Computed values

Hg1 Mg3 O7 Zn3 (R3m, no. 160) by r²SCAN => average electron effective mass 0.27 m0
Co1 Ir1 O8 Sb2 (P-1, no. 2) by MGGAC => average DOS within approximately ±0.4 eV of the Fermi level 0.396 states/eV per atom
Mn1 O8 Sc2 Te1 (Cmmm, no. 65), spin-restricted by DFT-LDA => reflectance R at λ = 589 nm 29.13 %, RI at 589 nm 2.840, 589 nm extinction coefficient 1.133, RI at 193 nm 1.863, 193 nm extinction coefficient 1.564
Al8 Co2 Ni2 Ru1 W3 (Fmmm, no. 69) by GGA-PBEsol => bulk elastic modulus 188 GPa
Mg2GeO4 (C2/m), on the lattice of Mg2SnO4 by HSE (remark: doubtful: a control may not isolate what it is meant to, or may not be quite as described) => average electron effective mass 0.34 m0
Mn1 Na2 S4 Sn1 (I-4, no. 82), lattice fixed to that of Na2MnSnSe4 by DD-PBE0 => maximum site-projected spin moment 4.404 Bohr magnetons, median ħω of optical transitions 6.747 eV
Cd2Ge3O8 (C2/m), +2.4% uniaxial strain along [100] by CHGNet 0.3.0 (machine-learned potential) => energy relative to the unstrained structure 2.386 meV per atom, applied uniaxial stress (σ > 0 for tension) 2.699 GPa
Pt1 Ru2 Si4 Ti1 (Pm, no. 6), lattice fixed to that of TiPtNi2Si4 by r²SCAN => average DOS within approximately ±0.2 eV of the Fermi level 0.556 states/eV per atom
Pd6 Ti1 Y1 (Pmm2, no. 25), lattice fixed to that of YTiAu6 by DFT-LDA => average DOS within approximately ±0.2 eV of the Fermi level 0.573 states/eV per atom
HfRh (P4/mmm), on the lattice of NbRh by TM => average DOS within approximately ±0.2 eV of the Fermi level 0.847 states/eV per atom, average Fermi velocity 6.035 10⁵ m/s
Ge1 O4 Sc2 (Fd-3m, no. 227) by HSE => calculated bandgap energy 3.3 eV
NaCdF3 (Pm-3m) by MS-B86bl => strong-absorption onset (α = 10 μm⁻¹) 5.138 eV, reflectance R at λ = 589 nm 3.208 %, RI at 589 nm 1.436, 589 nm extinction coefficient 0.000, RI at 193 nm 1.498, 193 nm extinction coefficient 0.437
C14H8O2 (P21/c, no. 14), external pressure of 0.5 GPa by HSE06+D3 => cell volume per atom 9 Å3/atom [lab value: C14H8O2 (P21/c) at ambient pressure: volume 9.96 Å³/atom (diffraction)]
N1 Sc3 (R-3c, no. 167) by r²SCAN => average DOS within approximately ±0.2 eV of the Fermi level 1.167 states/eV per atom
EuHg (Pm-3m) by r²SCAN => polycrystalline longitudinal elastic wave velocity v_l 2.596 km s⁻¹, speed of sound (shear waves, polycrystal) 1.436 km s⁻¹, θ_D from elastic constants 155.3 K
P1 Se2 Sn1 (P21/m, no. 11) by OFR2 => average DOS within approximately ±0.2 eV of the Fermi level 0.322 states/eV per atom
A15 W by r²SCAN => cell volume per atom 16 Å3/atom [lab value: volume 16.42 Å³/atom (diffraction)]
Pt1 Ti1 (P4/mmm, no. 123) by EAM (force field) => cell volume per atom 16 Å3/atom [lab value: Pt1 Ti1 (Pm-3m): volume 16.26 Å³/atom (diffraction)]
In6AlSb7 (R3) by GGA-PBEsol (remark: without LO-TO splitting) => highest-frequency Γ mode without LO–TO splitting 288 cm^-1
S4 Ta1 Y1 (P2/m, no. 10) by HSE06+D3(BJ) => bulk elastic modulus 44 GPa
O8 P2 Sr1 Zr1 (P-3m1, no. 164) by MACE-MPA-0+D3(BJ) (machine-learned potential) => ΔH_f -3.0 eV per atom
Fe6PdPt3Ni4 (P1) by GGA-PBEsol => cell volume per atom 12 Å3/atom
Re1 S2 Se2 W1 (P-6m2, no. 187) by r2SCAN+D3(BJ) => ΔH_f -0.5 eV per atom
Al2 Cu1 P1 Te2 (I-4m2, no. 119) by GGA-PBEsol => cell volume per atom 25 Å3/atom
Pb4 Se3 Te1, atomically thin sheet by HSE => calculated min. direct gap 1.609 eV
C1 Cl6 Te1 Zn6 (P4/mmm, no. 123) by r²SCAN => cell volume per atom 19 Å3/atom
Ge3 Si5 Sn2 (Cm, no. 8) by SevenNet-0 (machine-learned potential) => VRH shear modulus G 21.09 GPa, Young's modulus E in the Hill approximation 56.43 GPa, ν_VRH 0.338, empirically estimated Vickers hardness 3.185 GPa, polycrystalline longitudinal elastic wave velocity v_l 4.565 km s⁻¹, speed of sound (shear waves, polycrystal) 2.259 km s⁻¹
CmPt2 (Fd-3m) by WC => calculated bandgap energy 0.0 eV
Al3 Co3 Cu1 (R3m, no. 160) by r²SCAN (remark: doubtful) => cell volume per atom 12 Å3/atom
UNi2B2C (I4/mmm), +2.25% uniaxial strain along [110] by PBEsol+SOC => calculated bandgap energy 0.0 eV
Co1 Ge2 Ru1 Ti2 (Pmc21, no. 26) by r²SCAN => θ_D from elastic constants 417.4 K
Fe1 La2 Li1 O6 (R-3, no. 148), under biaxial strain of -3% in the (11-20) plane, other dimensions fixed by r2SCAN+rVV10 (remark: not the ground state) => maximum site-projected spin moment 2.385 Bohr magnetons, energy relative to the unstrained structure 23.50 meV per atom, average of the two in-plane principal stresses (tension taken as positive) -12.40 GPa